Computed values

crystal & symmetry & case & measured & theory & remark & result \\
\hline
ilmenite-type CuVO$_3$ & R$\bar{3}$, No. 148 & Sr-on-vanadium substitution, 1 out of 8 & - & r2SCAN meta-GGA & - & total magnetic moment per cell 3 μ_B; maximum local spin moment 0.448 μ_B \\
Co-Cu-Al compound CoCu$_2$Al$_4$ & R$\bar{3}$m, No. 166 & (11$\bar{2}$0) surface, 6.9 Å thick film & - & r2SCAN+rVV10 & - & near-Fermi-level density of states (DOS, window half-width ≈ 0.2 eV) 0.468 states/eV per atom; spin polarization near the Fermi level -15.85 %; maximum local spin moment 1.668 μ_B \\
Ru-Ni-Cu-Al compound RuNi$_2$Cu$_2$Al$_5$ & - & film with its surfaces parallel to the (110) planes, approximately 8 Å thick, indexed in the unit cell of the ordered structure & - & DFT (PBEsol) & - & near-Fermi-level density of states (DOS, window half-width ≈ 0.2 eV) 0.427 states/eV per atom \\
Au-In compound Au$_8$In & C2/m, No. 12 & - & - & r2SCAN meta-GGA & - & formation energy per atom -0.06 eV/atom \\
Nb2GaC MAX phase & P63/mmc & (11-20) surface, 4.7 Å film & - & HSE06 hybrid DFT & doubtful: it includes the strain energy of another functional's geometry & E$_{surf}$ 2.56 J m⁻² \\
Ba$_2$Ag$_3$Se$_2$S$_2$ (1 0 0) & I4/mmm, No. 139 & 7.1 Å thick film & - & DFT (PBEsol) & - & mean distance to the closest neighbouring atom 2.635 Å; film thickness (nucleus to nucleus) 5.459 Å; smallest interatomic separation 2.390 Å \\
Pb$_2$AsI & R3m, No. 160 & - & - & HSE06 hybrid DFT & - & near-Fermi-level density of states (DOS, window half-width ≈ 0.4 eV) 0.058 states/eV per atom \\
ordered InGaS$_{2.5}$Se$_{0.5}$ (1 0 0) & C2, No. 5 & 4.6 Å thick film & - & HSE06 hybrid DFT & - & calculated minimum direct band gap 1.708 eV \\
(100)-oriented HfO$_{6}$Pb$_{2}$Ru surface & I4/m, No. 87 & 8.5 Å thick layer & - & r2SCAN meta-GGA & - & calculated E$_g$ 0.34 eV \\
La-Pt-Ag-Sn compound La$_2$Pt$_3$AgSn$_4$ & P$\bar{4}$m2, No. 115 & Bi-on-Sn substitution (site 2 of 3), 1 out of 16 & - & r2SCAN+SOC & - & near-Fermi-level density of states (DOS, window half-width ≈ 0.4 eV) 0.441 states/eV per atom \\
ScNi2Ge2 & I4/mmm & - & - & r2SCAN meta-GGA & - & lattice parameter along the a axis 3.890 Å; c-axis lattice parameter 9.828 Å; calculated density 6.868 g cm⁻³; mean distance to the closest neighbouring atom 2.450 Å; smallest interatomic separation 2.311 Å \\
fischesserite Ag$_3$AuSe$_2$ & - & - & formation enthalpy = -77.17 kJ/mol (powder, 298.15 K, EMF of solid-state galvanic cells) & r2SCAN meta-GGA & - & formation energy per atom -0.15 eV/atom \\
L12 Ni$_3$Ge (3 1 1) & - & 5.3 Å thick film & - & HSE06 hybrid DFT & - & workfunction 4.51 eV \\
tantalum molybdenum selenide (TaMoSe$_4$) & - & neutral Mo-on-Ta antisite defect in a sheet, vs. pure elements, 36 atoms/cell & - & HSE06 hybrid DFT & doubtful: it includes the strain energy of another functional's geometry & E$_{form}$ 0.53 eV \\
KHClI & Pm, No. 6 & Ba-on-K substitution, 1 out of 8 & - & AM05 & doubtful: the moment doesn't fit the electron count, so bands are partly filled on this k-mesh & calculated max. energy gap near E$_F$ 4.079 eV; calculated E$_{gap}$ (HOMO-LUMO) 0.000 eV \\
Hf-Cu-Zn compound HfCu$_4$Zn & F$\bar{4}$3m, No. 216 & neutral Hf vacancy, simulation box of 24 atoms & - & HSE06 hybrid DFT & - & near-Fermi-level density of states (DOS, window half-width ≈ 0.4 eV) 0.340 states/eV per atom \\
Bi2O2S & Pnnm & (001) surface, 9.5 Å film & - & CHGNet 0.3.0 (machine-learned potential) & - & E$_{surf}$ 0.53 J m⁻² \\
Pb5Se2Te3 & I4/mmm & - & - & r2SCAN meta-GGA & - & lattice parameter along the a axis 4.533 Å; c-axis lattice parameter 31.92 Å; calculated density 7.982 g cm⁻³; mean distance to the closest neighbouring atom 3.120 Å; smallest interatomic separation 3.039 Å \\
Sr-Ca-Ag compound SrCaAg & I4mm, No. 107 & (1 0 0) surface, 9.5 Å thick film & - & r2SCAN+rVV10 & - & near-Fermi-level density of states (DOS, window half-width ≈ 0.2 eV) 0.810 states/eV per atom \\
lithium calcium silver arsenide (Li$_2$CaAg$_2$As$_2$) & R$\bar{3}$m, No. 166 & neutral As-on-Ag antisite defect, simulation box of 28 atoms & - & r2SCAN meta-GGA & - & mean outward relaxation of the nearest neighbours around the defect 0.038 Å; displacement d$_{max}$ of the most displaced host atom 0.418 Å \\
Cu$_2$ZnSiO$_4$ & C2/m, No. 12 & - & - & r2SCAN+rVV10 & - & formation energy per atom -1.65 eV/atom \\
Zr2Pd9Ge & P4/mmm & Ti substituting for Zr, 1 in 4 & - & PET-OMat-S (machine-learned potential) & - & substitution energy 0.75 eV \\
body-centered tetragonal indium & - & substitutional Pt atom, 1 out of 32 & - & DFT (PBEsol) & - & near-Fermi-level density of states (DOS, window half-width ≈ 0.4 eV) 0.444 states/eV per atom \\
Mg-Ga compound Mg$_2$Ga & P$\bar{6}$2c, No. 190 & Sn-on-Mg substitution (13-fold site), x_Sn = 8.33% & - & HSE06 hybrid DFT & - & near-Fermi-level density of states (DOS, window half-width ≈ 0.4 eV) 0.283 states/eV per atom \\
CaNbO3 & R3c & - & - & DFT (PBEsol) & - & near-Fermi-level density of states (DOS, window half-width ≈ 0.4 eV) 0.332 states/eV per atom \\
barium molybdenum tungsten selenide (BaMoW$_2$Se$_3$) & P2$_1$/m, No. 11 & - & - & TPSS & - & near-Fermi-level density of states (DOS, window half-width ≈ 0.4 eV) 0.411 states/eV per atom \\
titanium silver sulfide (Ti$_3$AgS$_6$) & P$\bar{3}$1c, No. 163 & neutral Ti interstitial, simulation box of 40 atoms & - & r2SCAN meta-GGA & - & near-Fermi-level density of states (DOS, window half-width ≈ 0.4 eV) 0.566 states/eV per atom \\
MgPt4Ni3Pd & Fmm2 & - & - & HSE06 hybrid DFT & - & near-Fermi-level density of states (DOS, window half-width ≈ 0.4 eV) 0.325 states/eV per atom; spin polarization near the Fermi level -14.95 %; maximum local spin moment 1.362 μ_B \\
MnCu4S5 & I-4 & (100) surface, 4.0 Å film & - & r2SCAN meta-GGA & doubtful & workfunction 5.65 eV \\
MgRuCoSi & F-43m & (110) surface, 10.3 Å film & - & BEEF-vdW & - & workfunction 4.43 eV \\
LiMnSb & P4/nmm & neutral H interstitial, 24-atom cell & - & HLE16 & - & calculated max. energy gap near E$_F$ 0.420 eV; calculated E$_{gap}$ (HOMO-LUMO) 0.420 eV \\
bismuth lanthanum aluminum oxide (Bi$_2$LaAlO$_6$) & R3, No. 146 & - & - & WC & doubtful: it includes the strain energy of another functional's geometry & mixing enthalpy with respect to R3c BiAlO$_3$ and R3c BiLaO$_3$ 108.5 meV/atom \\